Calculated properties

## antiperovskite Ca3SnO (Pm-3m), +1.5% biaxial strain in the (110) plane
HSE06 results
volume: 23.1 Å³ per atom
lab value: unstrained Ca3SnO (Pm-3m): volume = 22.59 Å³/atom (diffraction)

## tetragonal Ba3Sc2O7 (I4/mmm, #139)
r²SCAN+rVV10 results
volume: 15.5 Å³ per atom

## FeIr5 (Cmmm), +2.4% uniaxial strain along [100]
PET-OMat-S (machine-learned potential) results
volume: 14.2 Å³ per atom

## triclinic LiAgZnSiSe3Te (P1, #1)
MACE-MPA-0 (machine-learned potential) results
volume: 25.5 Å³ per atom